First-principles data

With GGA-PBEsol, we obtain for Se2Zr in Fd-3m a volume per atom of 24.9 Å³/atom. Calculations on a neutral vacancy on the O sublattice in O2SrZn in P3121 (calculated in a cell of 36 atoms) with DD-RSH-CAM yield a calculated maximum gap around the Fermi energy of 3.843 eV and a calculated electronic gap between occupied and empty levels of 3.843 eV. As measured, O2SrZn (Pnma) has a band gap of 3.95 eV (nanostructure, optical absorption edge). Calculations on the (0001) surface of Ca2RuZn6 in P-3m1 (17.4 Å film) with HSE yield a density of electronic states g(E) within roughly 0.2 eV on either side of the Fermi level of 0.386 states/eV per atom. With GGA-PBEsol, we obtain for a neutral vacancy on the Ti sublattice in GeIrMnTi in F-43m (32-atom host supercell, chemical potentials taken from the elemental phases) (remark: doubtful) a defect formation energy of 3.33 eV. With r2SCAN+D3(BJ), we obtain for a neutral vacancy on the O sublattice (next to 2 Ti and 1 V) in O5Ti2V in C2/c (calculated in a cell of 32 atoms) a calculated electronic gap between occupied and empty levels of 0.116 eV. With HSE, we obtain for ordered Hf0.5Ti0.5MoWO9 in I4mm (remark: doubtful) an enthalpy of formation of -1.89 eV atom⁻¹. Calculations on Bi on the Pt site in orthorhombic PtSi in Pnma (substitution level 1/16) with rVV10 (remark: doubtful: it includes the strain energy of another functional's geometry) yield a ΔE_sub of 4.46 eV. With HISS, we obtain for the (010) surface plane of CdKSnTe4Tl in I222 (4.2-Å-thick slab) a calculated direct band gap of 1.999 eV. With OFR2, we obtain for Ti on the Hf site in FeHfZn4 in F-43m (substitution level 1/4) (remark: doubtful: it includes the strain energy of another functional's geometry) a ΔE_sub of 0.37 eV. With r²SCAN, we obtain for Mo substituting for As in Cu3AsS4 in P-43m (1 in 4) a density of electronic states g(E) within roughly 0.4 eV on either side of the Fermi level of 0.292 states/eV per atom. Calculations on the (010) surface plane of ordered In0.8Ga0.2As0.8Sb0.2 in Cm (6.5-Å-thick slab) with r2SCAN+D3(BJ)-ATM yield a surface energy per unit area of 0.66 J m-2. Calculations on the (100) surface of MnGaAl2 in I4/mmm (5.6 Å film) with PBEsol+DMFT yield a max. long-lived d moment (PM state) of 3.379 μB and a maximum equal-time d-shell moment of 3.544 μB. With rVV10, we obtain for a free-standing 2D crystal of ordered Hf0.5Ti0.5PtSe4 in C2 (1-layer slab) a z_max − z_min of the atomic positions of 3.353 Å, a cell parameter a of 6.421 Å and a b lattice parameter of 7.163 Å. Calculations on the (11-20) surface plane of ordered Ca2NCl0.5I0.5 in R-3m (5.5-Å-thick slab) with HSE yield a calculated electronic band gap of 1.32 eV. Calculations on BiBrCsI5Sn in Cc with PET-OMAD-S+D3(BJ) (machine-learned potential) yield an arithmetic mean of the Voigt and Reuss shear moduli of 5.20 GPa, a Hill Young's modulus EH of 14.15 GPa, a highest Γ-point phonon frequency of the simulation cell of 149.8 cm⁻¹, a Hill-averaged Poisson ratio of 0.361, a polycrystalline longitudinal sound velocity of 2.053 km s⁻¹ and a polycrystalline transverse sound velocity of 0.958 km s⁻¹. Calculations on a neutral Ga vacancy in LaZn2GaGe in P4/nmm (40-atom cell) with optB86b-vdW yield a density of electronic states g(E) within roughly 0.4 eV on either side of the Fermi level of 0.294 states/eV per atom.